Computed values

compound, symmetry, case, functional, remark, theoretical band gap [eV], observed
BAl5N5P, P3m1, under uniaxial strain of +0.8% in the [0001] direction, HSE06@PBE, -, 2.26, -
Pb3SO6, Cmcm, -, HSE06@PBE, -, 3.84, -
RbAu, Pm-3m, -, PBEsol, doubtful: the gap is so narrow that the bands may be crossed or inverted, 0.04, -
Y4AsO4Cl, P2/m, -, PBE0@PBE, -, 2.50, -
ZrMoN2, P-3m1, -, PBE+SOC, -, 0.00, -
CuGaSe2, P3m1, -, HSEsol, -, 0.00, "CuGaSe2 (chalcopyrite, I-42d): band gap = 1.68 eV (300 K)"
Sn3PtSe8, P-3m1, -, r2SCAN, -, 0.00, -
hexagonal CuSe, -, "+2% [0001] uniaxial strain, lateral dimensions fixed", PBEsol, -, 0.00, -
CuSiSb2, P4/mmm, at 6 GPa, PW91+SOC, -, 0.00, -
Ti2Ag, P63/mmc, in the unit cell of Ti2Ga, PW91, -, 0.00, -
NaAgS, I4/mmm, -, HSE06@PBE, -, 2.86, -
AlTlNP, P3m1, -, LDA, -, 0.00, -
ZrSiO4, I41/amd, -, PBE0@PBE, -, 7.49, "band gap = 6.5 eV (body-centred tetragonal, approximate experimental value)"
GeTi3O8, P312, -, HSE06, -, 5.13, -
WMoS4, P-6m2, -, GW (G0W0 from PBE), -, 1.27, "WMoS4 (alloy, P63/mmc): band gap = 1.4 eV (photoluminescence at ambient conditions)"
SnGe2SiO8, Pmmm, +1.5% biaxial strain in the (001) plane, PBE0@PBE, -, 3.50, -